Simulation summary

Pd$_2$LiSi (Fm$\bar{3}$m, cubic) was studied in MACE-MPA-0 (machine-learned potential), where its V/N equals 13.2 Å³/atom.

ZnTe (zinc telluride) (+1.6% uniaxial strain along [111]) was studied in PET-MAD-S 1.6 (machine-learned potential), where its strain energy per atom equals 1.856 meV per atom and its σ (uniaxial, tension positive) equals 1.265 GPa.

Within r2SCAN+SOC, GaAlInAs$_2$Sb (Cm, monoclinic) is found to have a calculated VBM–CBM gap of 0.00 eV.

CaBaLi$_2$P$_2$ (P$\bar{3}$m1, trigonal) was studied in GGA-PBEsol (remark: without LO-TO splitting), where its maximum zone-center phonon frequency (no LO-TO splitting) equals 419 1/cm.

Within PET-OMAD-S (machine-learned potential), ZrNi5 (Cmmm) (-0.8% uniaxial strain along [010]) is found to have a V/N of 11.8 Å³/atom.

ZrCu$_2$Na$_2$Se$_4$ (C2/m, monoclinic) (on the lattice of Na2Cu2ZrS4) was studied in r²SCAN, where its average DOS within approximately ±0.2 eV of the Fermi level equals 0.074 states/eV per atom.

Sn$_5$GeSi$_3$C$_3$ (Cm, monoclinic) (+2% biaxial strain in the (010) plane) was studied in CHGNet 0.3.0 (machine-learned potential), where its V/N equals 20.7 Å³/atom.

Within r²SCAN, Mn4TlAl (Cmmm) is found to have a crystal density of 9.667 g/cm³, an average distance from each atom to its closest neighbor of 2.446 Å, a unit cell dimension a of 3.882 Å, a lattice parameter b of 10.28 Å, a c of 3.882 Å and a ⟨d⟩ from the Tl site to its 14 NNs of 2.814 Å.

Al$_3$AuAg$_2$Zr$_3$ (P$\bar{6}$2m, hexagonal) was studied in HSE, where its V/N equals 18.6 Å³/atom.

NiWO4 (P2/c) (-0.75% biaxial strain in the (010) plane) was studied in B1WC (remark: not the ground state), where its net spin moment equals 0.33 Bohr magnetons per atom.

Within r²SCAN, MgKSb (P4/nmm, tetragonal) is found to have a V/N of 32.0 Å³/atom. When it is measured, the volume is 31.65 Å³/atom (diffraction).

Within HSE06+D3, 2H-tungsten diselenide (+3.6% shear strain between [11-20] and [1-100]) is found to have a calculated smallest direct gap of 2.033 eV, a strain energy per atom of 7.070 meV per atom and a shear component of the stress tensor of 3.103 GPa. Experimentally, unstrained WSe2 (2H, P63/mmc) has a smallest direct gap of 1.73 eV.

MnCo2Al3 (P4/mmm) was studied in r²SCAN (remark: doubtful), where its transverse elastic wave velocity in the polycrystal equals 4.191 km s⁻¹ and its Debye temperature derived from elastic moduli equals 599.7 K.

Within PET-MAD-S 1.6 (machine-learned potential), Cu$_2$Rh$_4$Zr$_5$Hf (I4mm, tetragonal) is found to have a polycrystalline shear modulus in the Voigt-Reuss-Hill approximation of 19.02 GPa, an isotropic Young's modulus in the Voigt–Reuss–Hill (VRH) scheme of 54.39 GPa, a maximum zone-centre vibrational frequency of the computational cell of 190.9 1/cm, a ΔH$_{mix}$ relative to Hf$_3$Rh$_2$Cu (P4/mmm) and Zr$_3$Rh$_2$Cu (P4/mmm) of 1.555 meV per atom, an isotropic Poisson ratio (VRH) of 0.430 and an isotropic aggregate V$_P$ of 4.095 km s⁻¹.

Within GGA-PBEsol, CoPtMo$_2$ (Pmm2, orthorhombic) (remark: without LO-TO splitting) is found to have a maximum zone-center phonon frequency (no LO-TO splitting) of 251 1/cm.

Within MACE-MPA-0 (machine-learned potential), Co$_2$CaSiSb (I4mm, tetragonal) (+2.4% biaxial strain in the (001) plane) (remark: without LO-TO splitting) is found to have a maximum zone-center phonon frequency (no LO-TO splitting) of 318 1/cm.

Ag3PSe4 (P-43m) was studied in MS2, where its V/N equals 24.9 Å³/atom.

AlRh$_2$Nb (P4/mmm, tetragonal) was studied in GGA-PBEsol, where its V/N equals 14.2 Å³/atom.

Ru$_2$LiSi (Fm$\bar{3}$m, cubic) was studied in HISS, where its calculated VBM–CBM gap equals 0.00 eV.

Ta$_2$Si (ditantalum silicide) (I4/mcm, tetragonal) was studied in MACE-MPA-0 (machine-learned potential) (remark: without LO-TO splitting), where its maximum zone-center phonon frequency (no LO-TO splitting) equals 377 1/cm.

Within HSE, AlCuNi (Imm2, orthorhombic) is found to have an average DOS within approximately ±0.2 eV of the Fermi level of 0.309 states/eV per atom and an average Fermi velocity of 8.735 10⁵ m/s.

SiO$_2$ (silica) (P$\bar{3}$m1, trigonal) was studied in DD-r2SCANH, where its calculated VBM–CBM gap equals 10.82 eV. Measurements on SiO2 (amorphous, fused silica) find a band gap of 8.9 eV.

Sc$_2$O$_2$S (scandium oxysulfide) (P$\bar{3}$m1, trigonal) was studied in GGA-PBEsol, where its V/N equals 13.2 Å³/atom. As measured, Sc2O2S (P63/mmc) has a volume of 13.43 Å³/atom (diffraction).

Al$_5$Ni (C2/m, monoclinic) was studied in HSE, where its V/N equals 14.7 Å³/atom.